Computed values

compound  space group  system  method  result  measured
MgZnO2  R-3m  +2.25% biaxial strain in the (0001) plane  GGA-PBE  lattice constant a 3.106 Å; lattice constant c 29.34 Å; density 4.946 g/cm³; mean distance to the nearest neighbour 2.161 Å; shortest distance from Zn to its first shell of neighbours 2.180 Å; longest distance from Zn to its first shell of neighbours 2.191 Å  -
SnGe2Si2  Cm  -2% (100) biaxial strain  GGA-PBEsol  lattice constant a 13.46 Å; lattice constant b 3.982 Å; lattice constant c 9.760 Å; density 4.611 g/cm³; mean distance to the nearest neighbour 2.411 Å; shortest distance from Ge to its first shell of neighbours 2.393 Å  -
HfW2N3  P2/m  at 10 GPa  GGA-PBE  lattice constant a 5.244 Å; lattice constant b 2.952 Å; lattice constant c 8.077 Å; density 15.63 g/cm³; mean distance to the nearest neighbour 2.156 Å; shortest distance from Hf to its first shell of neighbours 2.181 Å  -
tantalum molybdenum nitride TaMo5N6  C2/m  +1% (001) biaxial strain  LDA  lattice constant a 14.82 Å; lattice constant b 2.858 Å; lattice constant c 5.605 Å; density 10.42 g/cm³; mean distance to the nearest neighbour 2.152 Å; shortest distance from N to its first shell of neighbours 2.143 Å  -
Sc2Al3BN6  P3m1  -  GGA-PBE  lattice constant a 3.178 Å; lattice constant c 15.36 Å; density 3.284 g/cm³; mean distance to the nearest neighbour 1.860 Å  -
yttrium scandium indium nitride Y2Sc2InN5  I4/mmm  -  GGA-PBE  lattice constant a 3.346 Å; lattice constant c 23.63 Å; density 5.679 g/cm³; mean distance to the nearest neighbour 2.276 Å; shortest distance from In to its first shell of neighbours 2.366 Å; longest distance from In to its first shell of neighbours 2.515 Å  -
WMo5Cr2N8  Cm  -  GGA-PBEsol  lattice constant a 9.732 Å; lattice constant b 5.613 Å; lattice constant c 5.511 Å; density 9.706 g/cm³; mean distance to the nearest neighbour 2.076 Å; β of the conventional cell 90.17 °  -
cubic TiC  -  -  GGA-PBEsol  lattice constant a 4.295 Å; density 5.021 g/cm³; mean distance to the nearest neighbour 2.147 Å; shortest distance from C to its first shell of neighbours 2.147 Å; longest distance from C to its first shell of neighbours 2.147 Å  a = 4.327 Å (NaCl type, bulk), density 4.94 g/cm³ (theoretical density)
2H-CuAlO2  P6_3/mmc  under 15 GPa  GGA-PBEsol  lattice constant a 2.763 Å; lattice constant c 11.15 Å; density 5.519 g/cm³; mean distance to the nearest neighbour 1.833 Å; shortest distance from O to its first shell of neighbours 1.822 Å; longest distance from O to its first shell of neighbours 1.865 Å  CuAlO2 (delafossite, 2H, P63/mmc) at ambient pressure: a = 2.863, c = 11.314 Å; CuAlO2 (rhombohedral, R-3m) at ambient pressure: density 5.104 g/cm³ (X-ray)
cesium sodium copper telluride CsNa2CuTe2  P4mm  -  GGA-PBEsol  lattice constant a 5.281 Å; lattice constant c 7.669 Å; density 3.863 g/cm³; mean distance to the nearest neighbour 2.873 Å  -
cubic perovskite RbZnF3  -  -  GGA-PBEsol  lattice constant a 4.104 Å; density 4.992 g/cm³; mean distance to the nearest neighbour 2.222 Å; shortest distance from F to its first shell of neighbours 2.052 Å; longest distance from F to its first shell of neighbours 2.052 Å  a = 4.122 Å
AgI-IV  -  -1.5% (001) biaxial strain  PBE+D3(BJ)  lattice constant a 4.325 Å; lattice constant c 6.399 Å; density 6.513 g/cm³; mean distance to the nearest neighbour 2.894 Å; shortest distance from I to its first shell of neighbours 2.894 Å; longest distance from I to its first shell of neighbours 2.894 Å  unstrained AgI (phase not stated): density 5.67 g/cm³ (298 K)